Computed values

When CdPbTe2 (P4/mmm) (P = 4 GPa) is calculated with PBE, the density of states N(E) averaged over approximately E_F ± 0.2 eV is 0.221 states/eV per atom and the average electron speed at the Fermi level is 5.304 10⁵ m/s. When PdCo3GeSi3 (R3) (-1% (0001) biaxial strain) is calculated with PBE, the density of states N(E) averaged over approximately E_F ± 0.2 eV is 0.445 states/eV per atom, the E_strained − E_unstrained is 2.215 meV per atom and the ⟨σ_∥⟩ (tension positive) is -2.968 GPa. We ran PBE on Nb5VN3 (Cm) (+1.5% (001) biaxial strain, out-of-plane dimension fixed) and found that its density of states N(E) averaged over approximately E_F ± 0.2 eV is 0.480 states/eV per atom, its E_strained − E_unstrained is 10.03 meV per atom and its ⟨σ_∥⟩ (tension positive) is 8.082 GPa. When SnMoS2Se2 (P3m1) (+1.6% (0001) biaxial strain, out-of-plane dimension fixed) is calculated with r2SCAN+rVV10, the density of states N(E) averaged over approximately E_F ± 0.2 eV is 0.155 states/eV per atom. We ran PBEsol on HfVGeO6 (P3m1) (at 10 GPa) and found that its density of states N(E) averaged over approximately E_F ± 0.2 eV is 0.505 states/eV per atom, its spin polarization P close to the Fermi level is 100 % and its largest single-site spin moment (m_max) is 1.139 Bohr magnetons. When Ru4HfTaSi4 (P4/mmm) is calculated with WC, the density of states N(E) averaged over approximately E_F ± 0.2 eV is 0.563 states/eV per atom. We ran LDA on WMoCu3Al3 (Pmm2) (-1.6% [100] uniaxial strain) and found that its density of states N(E) averaged over approximately E_F ± 0.2 eV is 0.522 states/eV per atom. When Sn2CGe (P63mc) (+2% (0001) biaxial strain) is calculated with LDA, the density of states N(E) averaged over approximately E_F ± 0.2 eV is 0.119 states/eV per atom, the E_strained − E_unstrained is 8.211 meV per atom and the ⟨σ_∥⟩ (tension positive) is 3.102 GPa. Measurements on PbFeO3 (charge-ordered orthorhombic perovskite superstructure, Cmcm) find an ordered moment of 3.8 μB (for Fe, 2 K, neutron powder diffraction). When PbFeO3 (Pm-3m) is calculated with PBE, the density of states N(E) averaged over approximately E_F ± 0.2 eV is 0.291 states/eV per atom, the spin polarization P close to the Fermi level is -10.76 % and the largest single-site spin moment (m_max) is 2.745 Bohr magnetons. We ran PBE on ZrTi2NiSi4 (Pm) ([100]–[010] shear strain: +3%) and found that its density of states N(E) averaged over approximately E_F ± 0.2 eV is 0.577 states/eV per atom, its E_strained − E_unstrained is 2.878 meV per atom and its shear stress is 2.060 GPa. When a 2D sheet of ZrMoSe2Te2 is calculated with PBEsol, the density of states N(E) averaged over approximately E_F ± 0.2 eV is 0.633 states/eV per atom. When ordered In2S1.5Te1.5 (C2/m) (+1% (100) biaxial strain) is calculated with rVV10, the density of states N(E) averaged over approximately E_F ± 0.2 eV is 0.210 states/eV per atom, the E_strained − E_unstrained is 1.283 meV per atom and the ⟨σ_∥⟩ (tension positive) is 0.644 GPa. We ran LAK on ordered Hf0.5Ti0.5B2 (P6/mmm) (+3.6% strain along [0001], no Poisson relaxation) and found that its density of states N(E) averaged over approximately E_F ± 0.2 eV is 0.113 states/eV per atom, its E_strained − E_unstrained is 17.27 meV per atom and its uniaxial stress σ (positive in tension) is 15.61 GPa. We ran LDA on Ru3Co5 (Pmm2) (+3% (010) biaxial strain, out-of-plane dimension fixed) and found that its density of states N(E) averaged over approximately E_F ± 0.2 eV is 1.643 states/eV per atom, its E_strained − E_unstrained is 44.51 meV per atom and its ⟨σ_∥⟩ (tension positive) is 20.05 GPa. We ran revTPSS on YSbTe4 (P-6m2) (P = 1.5 GPa) and found that its density of states N(E) averaged over approximately E_F ± 0.2 eV is 0.554 states/eV per atom. We ran PBE on TaTiC2 (P4/mmm) and found that its density of states N(E) averaged over approximately E_F ± 0.2 eV is 0.300 states/eV per atom, its average electron speed at the Fermi level is 6.758 10⁵ m/s, its polarization-averaged intraband plasma energy is 6.235 eV, its ħω_p,ab is 6.235 eV, its c-axis Drude plasma frequency is 6.235 eV and its mean ρ_0 × λ over crystal directions is 9.360 10⁻¹⁶ Ω m². Measurements on unstrained CrTe (NiAs type, P63/mmc) find an ordered moment of 2.45 μB (for Cr). We ran PBEsol on NiAs-type CrTe (P63/mmc) (+2.4% biaxial strain in the (11-20) plane, other dimensions held) and found that its density of states N(E) averaged over approximately E_F ± 0.2 eV is 0.670 states/eV per atom, its spin polarization P close to the Fermi level is 37.73 %, its largest single-site spin moment (m_max) is 3.202 Bohr magnetons, its E_strained − E_unstrained is 5.283 meV per atom and its ⟨σ_∥⟩ (tension positive) is 2.113 GPa. When TaNb4CN4 (Amm2) (P = 12 GPa) is calculated with r2SCAN, the density of states N(E) averaged over approximately E_F ± 0.2 eV is 0.294 states/eV per atom. When A15 V3Ir (Pm-3n) is calculated with LDA, the density of states N(E) averaged over approximately E_F ± 0.2 eV is 0.723 states/eV per atom. We ran r2SCAN+rVV10 on MoOs2Al (Fm-3m) and found that its density of states N(E) averaged over approximately E_F ± 0.2 eV is 0.582 states/eV per atom, its average electron speed at the Fermi level is 3.777 10⁵ m/s, its Hill-averaged shear modulus G_H is 131.5 GPa, its aggregate Young's modulus Y (VRH) is 344.7 GPa, its elastic modulus C11 is 440.3 GPa and its elastic modulus C12 is 234.9 GPa. We ran LDA on NiAl2 (P-3m1) and found that its density of states N(E) averaged over approximately E_F ± 0.2 eV is 0.392 states/eV per atom, its polarization-averaged intraband plasma energy is 6.472 eV, its ħω_p,ab is 6.422 eV, its c-axis Drude plasma frequency is 6.571 eV, its mean ρ_0 × λ over crystal directions is 9.377 10⁻¹⁶ Ω m² and its resistivity–mean free path product in the basal plane is 9.824 10⁻¹⁶ Ω m². When Ti2TaPd3Ge3 (Amm2) is calculated with PBE, the density of states N(E) averaged over approximately E_F ± 0.2 eV is 0.516 states/eV per atom. We ran r2SCAN on Ni3Sb (P63/mmc) and found that its density of states N(E) averaged over approximately E_F ± 0.2 eV is 0.739 states/eV per atom. When ZrWC (P3m1) (constrained to the TiWC lattice) is calculated with PBEsol, the density of states N(E) averaged over approximately E_F ± 0.2 eV is 0.668 states/eV per atom and the average electron speed at the Fermi level is 2.763 10⁵ m/s.